{"formula": "rock-salt LaTe", "case": "biaxial ε∥ = -3%, (111) plane", "xc": "DFT (PBE)", "V/N [Å³ per atom]": 33.9, "observed": "unstrained LaTe (Fm-3m): volume 33.32 Å³/atom (diffraction)"}
{"formula": "antifluorite Sr2Si", "xc": "DFT (PBE)", "V/N [Å³ per atom]": 37.2, "observed": "Sr2Si (Pnma): volume 33.35 Å³/atom (diffraction)"}
{"formula": "tetragonal HfNbC2 (hafnium niobium carbide)", "sg": "P4/mmm, no. 123", "xc": "PET-OMAD-S (machine-learned potential)", "V/N [Å³ per atom]": 11.6}
{"formula": "tetragonal ordered Ga0.5Al0.5Sb", "sg": "P-4m2, no. 115", "xc": "DFT (PBEsol)", "V/N [Å³ per atom]": 29.0}
{"formula": "tetragonal KLiSe (potassium lithium selenide)", "sg": "P4/nmm, no. 129", "case": "biaxial ε∥ = +1.5%, (110) plane", "xc": "PET-MAD-S 1.6 (machine-learned potential)", "V/N [Å³ per atom]": 25.0, "observed": "unstrained KLiSe (P4/nmm): volume 24.62 Å³/atom (diffraction)"}
{"formula": "CsCl-type ZnLu", "xc": "PET-OMAD-S (machine-learned potential)", "V/N [Å³ per atom]": 20.1, "observed": "volume 21.27 Å³/atom (diffraction)"}
{"formula": "tetragonal ordered AlSb0.5P0.5", "sg": "P-4m2, no. 115", "xc": "DFT (PBE)", "V/N [Å³ per atom]": 25.2}
{"formula": "orthorhombic InN (indium nitride)", "sg": "Cmc2_1, no. 36", "xc": "DFT (PBE)", "V/N [Å³ per atom]": 16.1, "observed": "InN (P63mc): volume 15.39 Å³/atom (diffraction)"}
{"formula": "tetragonal TiPbO3", "xc": "PET-OMAD-S (machine-learned potential)", "V/N [Å³ per atom]": 12.6, "observed": "volume 12.67 Å³/atom (158 K, diffraction)"}
{"formula": "rhombohedral NaNCO", "sg": "R3m, no. 160", "case": "biaxial ε∥ = -1%, (11-20) plane", "xc": "vdW-DF", "V/N [Å³ per atom]": 14.7, "observed": "unstrained NaNCO (R3m): volume 13.93 Å³/atom (diffraction)"}
{"formula": "scheelite-type BaMoO4", "sg": "I41/a", "case": "at 6 GPa", "xc": "DFT (PBEsol)", "V/N [Å³ per atom]": 15.1, "observed": "BaMoO4 (I41/a) at ambient pressure: volume 16.67 Å³/atom (298 K, diffraction)"}
{"formula": "beta-cristobalite SiO2", "sg": "I-42d", "xc": "BKS (force field)", "remark": "doubtful", "V/N [Å³ per atom]": 16.9, "observed": "SiO2 (P3221): volume 12.56 Å³/atom (298 K, diffraction)"}
{"formula": "CrB-type VB", "sg": "Cmcm", "xc": "r2SCAN meta-GGA", "V/N [Å³ per atom]": 9.0, "observed": "volume 9.16 Å³/atom (295 K, diffraction)"}
{"formula": "trigonal Nb2HfCN2", "sg": "P-3m1, no. 164", "xc": "r2SCAN meta-GGA", "V/N [Å³ per atom]": 11.3}
{"formula": "B2 YZn", "sg": "Pm-3m", "case": "+3% uniaxial strain along [001]", "xc": "r2SCAN meta-GGA", "V/N [Å³ per atom]": 22.9, "observed": "unstrained YZn (Pm-3m): volume 22.56 Å³/atom (diffraction)"}
{"formula": "zinc-blende InSb", "sg": "F-43m, no. 216", "xc": "DFT (PBE)", "V/N [Å³ per atom]": 36.1, "observed": "volume 33.98 Å³/atom (diffraction)"}
{"formula": "C15 Al2Sc", "xc": "PET-OMAD-S (machine-learned potential)", "V/N [Å³ per atom]": 17.8}
{"formula": "D022 Al3Ti", "xc": "PET-OMat-S (machine-learned potential)", "V/N [Å³ per atom]": 15.8}
{"formula": "trigonal ZnSiN2", "sg": "P3m1, no. 156", "xc": "PBEsol+U", "V/N [Å³ per atom]": 10.2}
{"formula": "perovskite KMgF3", "sg": "Pm-3m", "xc": "PET-OMat-S (machine-learned potential)", "V/N [Å³ per atom]": 13.3, "observed": "volume 12.70 Å³/atom (diffraction)"}
{"formula": "zinc-blende MgSe", "sg": "F-43m", "xc": "PET-OMAD-S (machine-learned potential)", "V/N [Å³ per atom]": 26.2}
{"formula": "w-BN", "case": "biaxial ε∥ = -1.6%, (11-20) plane", "xc": "DFT (PBEsol)", "V/N [Å³ per atom]": 5.7, "observed": "unstrained BN (F-43m): volume 5.91 Å³/atom (diffraction)"}
{"formula": "cubic BaF2", "xc": "DFT-LDA", "V/N [Å³ per atom]": 18.7, "observed": "volume 19.86 Å³/atom (diffraction)"}
{"formula": "antifluorite SnMg2", "sg": "Fm-3m, no. 225", "case": "biaxial ε∥ = +2%, (001) plane", "xc": "r2SCAN meta-GGA", "V/N [Å³ per atom]": 26.5, "observed": "unstrained SnMg2 (Fm-3m): volume 25.80 Å³/atom (diffraction)"}
{"formula": "tetragonal Hg2ZnTe3 (mercury zinc telluride)", "sg": "I-4m2, no. 119", "xc": "DFT (PBEsol)", "V/N [Å³ per atom]": 32.3}
{"formula": "zinc-blende AlAs", "sg": "F-43m", "case": "+3% uniaxial strain along [001]", "xc": "GFN1-xTB (tight binding)", "V/N [Å³ per atom]": 21.9, "observed": "unstrained AlAs (F-43m): volume 22.67 Å³/atom (diffraction)"}
{"formula": "rock-salt NaCl", "sg": "Fm-3m", "case": "at 2 GPa", "xc": "SCAN", "V/N [Å³ per atom]": 20.3, "observed": "NaCl (Fm-3m) at ambient pressure: volume 22.43 Å³/atom (diffraction)"}
{"formula": "tetragonal ordered Ge0.75Si0.25", "sg": "P-4m2, no. 115", "case": "uniaxial [001] strain of +4.5%", "xc": "SevenNet-l3i5 (machine-learned potential)", "V/N [Å³ per atom]": 23.2}
{"formula": "orthorhombic ordered Si0.5Ge0.5", "sg": "Pmma, no. 51", "case": "biaxial ε∥ = -0.5%, (001) plane", "xc": "r2SCAN meta-GGA", "V/N [Å³ per atom]": 21.2}
{"formula": "LiI", "sg": "Fm-3m", "xc": "DFT (PBEsol)", "V/N [Å³ per atom]": 25.7, "observed": "volume 27.00 Å³/atom (diffraction)"}
{"formula": "zinc-blende GaSb", "xc": "PW91", "V/N [Å³ per atom]": 29.8}
{"formula": "rock-salt HfN", "sg": "Fm-3m, no. 225", "case": "uniaxial [001] strain of +1%", "xc": "r2SCAN meta-GGA", "V/N [Å³ per atom]": 11.7, "observed": "unstrained HfN (Fm-3m): volume 11.53 Å³/atom (diffraction)"}